With GGA-PBE, we obtain for a neutral Ge vacancy in Si2GeO6 (C2) (36-atom cell) a theoretical largest E_g near the Fermi energy of 3.394 eV and a theoretical energy of the lowest unoccupied state relative to the highest occupied state of 0.294 eV.
Calculations on neutral interstitial Sr (Sr_{i}) in SrBr2 (Pnma) (24-atom host supercell) with GGA-PBE yield a theoretical largest E_g near the Fermi energy of 3.042 eV and a theoretical energy of the lowest unoccupied state relative to the highest occupied state of 0.626 eV.
Calculations on K2CdSe2O6 (R-3m) with HSE06@PBE yield a theoretical largest E_g near the Fermi energy of 5.470 eV and a theoretical energy of the lowest unoccupied state relative to the highest occupied state of 5.470 eV. As measured, it has a band gap of 4.77 eV (powder, UV-vis diffuse reflectance).
Calculations on Mg substituting for Ag in delafossite AgInO2 (R-3m) (1 in 7) with GGA-PBEsol yield a theoretical largest E_g near the Fermi energy of 0.272 eV and a theoretical energy of the lowest unoccupied state relative to the highest occupied state of 0.000 eV. As measured, undoped AgInO2 (R-3m) has a band gap of 2.0 eV.
Calculations on GeO2 (I41/amd) with HSE06@PBE yield a theoretical largest E_g near the Fermi energy of 4.171 eV and a theoretical energy of the lowest unoccupied state relative to the highest occupied state of 4.171 eV. Experiment gives GeO2 (rutile, P42/mnm) an optical gap of 5.35 eV (direct-allowed transition).
With GGA-PBEsol, we obtain for the neutral S vacancy (V_{S}) (next to 4 Zn) in MgZn2S3 (P3m1) (24-atom host supercell) a theoretical largest E_g near the Fermi energy of 1.532 eV and a theoretical energy of the lowest unoccupied state relative to the highest occupied state of 1.532 eV.
Calculations on N substituting for O (site 2 of 4) in HfZrO4 (P21) (6.25% N) with HSE06@PBE yield a theoretical largest E_g near the Fermi energy of 2.495 eV, a theoretical energy of the lowest unoccupied state relative to the highest occupied state of 2.176 eV, a total magnetization of the cell of 1 Bohr magnetons and a largest atomic spin magnetic moment of 0.255 Bohr magnetons.
Calculations on a neutral Se antisite on the S site (Se_{S}) (site 2 of 3) in a sheet of SnSSe (27-atom host supercell) with HSE06 hybrid DFT yield a theoretical largest E_g near the Fermi energy of 1.718 eV and a theoretical energy of the lowest unoccupied state relative to the highest occupied state of 1.718 eV.
Calculations on a Cr dopant on a Ni site (Cr_{Ni}) in ilmenite-type NiTiO3 (site fraction 1/8) with HSE06 hybrid DFT (remark: not the ground state) yield a theoretical largest E_g near the Fermi energy of 3.398 eV, a theoretical energy of the lowest unoccupied state relative to the highest occupied state of 0.295 eV, a total magnetization of the cell of 16 Bohr magnetons and a largest atomic spin magnetic moment of 2.404 Bohr magnetons.
Calculations on a neutral H interstitial in InAl4P3As2 (Cm) (30-atom cell) with DFT-LDA yield a theoretical largest E_g near the Fermi energy of 0.734 eV and a theoretical energy of the lowest unoccupied state relative to the highest occupied state of 0.000 eV.
With HSE06@PBE, we obtain for La3YO6 (P3m1) a theoretical largest E_g near the Fermi energy of 5.649 eV and a theoretical energy of the lowest unoccupied state relative to the highest occupied state of 5.649 eV.
With GGA-PBE, we obtain for the neutral Cs vacancy (V_{Cs}) in CsAlO2 (Fd-3m) (32-atom host supercell) (remark: doubtful: the moment doesn't fit the electron count, so bands are partly filled on this k-mesh) a theoretical largest E_g near the Fermi energy of 4.443 eV and a theoretical energy of the lowest unoccupied state relative to the highest occupied state of 0.000 eV.
With PBE0@PBE, we obtain for a neutral O vacancy (next to 1 Ga and 3 In) in In2GaAlO6 (P-6m2) (30-atom cell) (remark: doubtful) a theoretical largest E_g near the Fermi energy of 1.519 eV.
Calculations on a neutral O vacancy (site 1 of 8) in SiO2 (P1) (24-atom cell) with HSE06 hybrid DFT yield a theoretical largest E_g near the Fermi energy of 6.197 eV and a theoretical energy of the lowest unoccupied state relative to the highest occupied state of 6.197 eV. When undoped SiO2 (phase not stated) is measured, the band gap is 9.0 eV (300 K).
With GGA-PBEsol, we obtain for antifluorite Rb2S (Fm-3m) a theoretical largest E_g near the Fermi energy of 2.004 eV and a theoretical energy of the lowest unoccupied state relative to the highest occupied state of 2.004 eV.
Calculations on neutral interstitial Zn (Zn_{i}) in Zn4GeSiO8 (I-4) (28-atom host supercell) with PBE+D3 yield a theoretical largest E_g near the Fermi energy of 1.549 eV and a theoretical energy of the lowest unoccupied state relative to the highest occupied state of 1.549 eV.
Calculations on a Ga dopant on an Al site (Ga_{Al}) (site 1 of 2) in CdAl2S4 (I-4) (site fraction 1/10) with PBE0@PBE yield a theoretical largest E_g near the Fermi energy of 4.811 eV and a theoretical energy of the lowest unoccupied state relative to the highest occupied state of 4.811 eV. Experimentally, undoped CdAl2S4 (I-4) has a band gap of 3.82 eV (single crystal, 295 K, transmittance and reflectance).
Calculations on In substituting for Ga in GaAlO3 (R3c) (1 in 8) with GGA-PBE yield a theoretical largest E_g near the Fermi energy of 3.379 eV and a theoretical energy of the lowest unoccupied state relative to the highest occupied state of 3.379 eV. Experiment gives GaAlO3 (alloy, R-3c) a band gap of 6.45 eV (film, XPS energy-loss onset).
With HSEsol, we obtain for Mo4S7Se (P3m1) a theoretical largest E_g near the Fermi energy of 1.119 eV and a theoretical energy of the lowest unoccupied state relative to the highest occupied state of 1.119 eV.
With AM05, we obtain for Al substituting for Zn (site 2 of 3) in MgZn3O4 (Pm) (1 in 12) a theoretical largest E_g near the Fermi energy of 1.340 eV and a theoretical energy of the lowest unoccupied state relative to the highest occupied state of 0.000 eV. Experimentally, Mg0.25Zn0.75O (alloy, wurtzite, P63mc) has a band gap of 3.8 eV (film, 300 K, optical absorption).
With HSEsol, we obtain for a neutral Mg antisite on the Zn site (Mg_{Zn}) (site 2 of 2) in MgCd2Zn3O6 (C222) (24-atom host supercell) a theoretical largest E_g near the Fermi energy of 2.052 eV and a theoretical energy of the lowest unoccupied state relative to the highest occupied state of 2.052 eV.
With HSE06@PBE, we obtain for neutral interstitial O (O_{i}) in SiGe5N8 (Pm) (28-atom host supercell) a theoretical largest E_g near the Fermi energy of 3.465 eV and a theoretical energy of the lowest unoccupied state relative to the highest occupied state of 3.465 eV.
With GGA-PBEsol, we obtain for neutral interstitial O (O_{i}) in GeSi3O8 (C2) (24-atom host supercell) a theoretical largest E_g near the Fermi energy of 3.820 eV and a theoretical energy of the lowest unoccupied state relative to the highest occupied state of 3.820 eV.
With GGA-PBEsol, we obtain for neutral interstitial Se (Se_{i}) in zincblende BeSe (54-atom host supercell) a theoretical largest E_g near the Fermi energy of 1.728 eV and a theoretical energy of the lowest unoccupied state relative to the highest occupied state of 1.728 eV. In the lab, undoped BeSe (adamantine, F-43m) shows a band gap of 4.3 eV (300 K).
With r2SCAN+D4, we obtain for a Cu dopant on a Zn site (Cu_{Zn}) (next to 1 S and 3 Se) in Cd2ZnSSe2 (Cm) (16.7% Cu doping) (remark: doubtful: the moment doesn't fit the electron count, so bands are partly filled on this k-mesh) a theoretical largest E_g near the Fermi energy of 1.006 eV and a theoretical energy of the lowest unoccupied state relative to the highest occupied state of 0.000 eV.
With HSE06@PBE, we obtain for the neutral S vacancy (V_{S}) (site 3 of 3) in Zn5S3Se2 (Cm) (30-atom host supercell) a theoretical largest E_g near the Fermi energy of 2.392 eV and a theoretical energy of the lowest unoccupied state relative to the highest occupied state of 2.392 eV.
Calculations on a Mo dopant on a vanadium site (Mo_{V}) in orthorhombic CrVO4 (Cmcm) (25% Mo doping) with PBEsol+U yield a theoretical largest E_g near the Fermi energy of 1.185 eV and a theoretical energy of the lowest unoccupied state relative to the highest occupied state of 0.000 eV. Experiment gives undoped CrVO4 (orthorhombic CrVO4-type (phase III), Cmcm) a band gap of 2.62 eV (powder, 300 K, optical absorption).
With HSE06@PBE, we obtain for WMo3S8 (P-6m2) a theoretical largest E_g near the Fermi energy of 1.412 eV and a theoretical energy of the lowest unoccupied state relative to the highest occupied state of 1.412 eV.
With r2SCAN meta-GGA, we obtain for Pb substituting for Sb (site 1 of 2) in a sheet of Bi2Sb2S3Te3 (1 in 4) (remark: doubtful: the moment doesn't fit the electron count, so bands are partly filled on this k-mesh) a theoretical largest E_g near the Fermi energy of 0.850 eV and a theoretical energy of the lowest unoccupied state relative to the highest occupied state of 0.000 eV.
With HSE06 hybrid DFT, we obtain for a Sb dopant on a Pb site (Sb_{Pb}) (site 3 of 3) in Pb6SeTe5 (P-3m1) (site fraction 1/18) a theoretical largest E_g near the Fermi energy of 0.821 eV and a theoretical energy of the lowest unoccupied state relative to the highest occupied state of 0.000 eV.
With DFT-LDA, we obtain for a two-dimensional crystal of BiSbTe3 a theoretical largest E_g near the Fermi energy of 0.779 eV and a theoretical energy of the lowest unoccupied state relative to the highest occupied state of 0.779 eV.
Calculations on a Hg dopant on a Ga site (Hg_{Ga}) (site 2 of 2) in GaAl2N3 (Cm) (site fraction 1/6) with GGA-PBEsol (remark: doubtful: a missing or small moment may come from starting with too little spin, or none) yield a theoretical largest E_g near the Fermi energy of 2.555 eV and a theoretical energy of the lowest unoccupied state relative to the highest occupied state of 0.000 eV. When GaAl2N3 (alloy, P63mc) is measured, the band gap is 4.87 eV (film, optical transmittance and reflectance).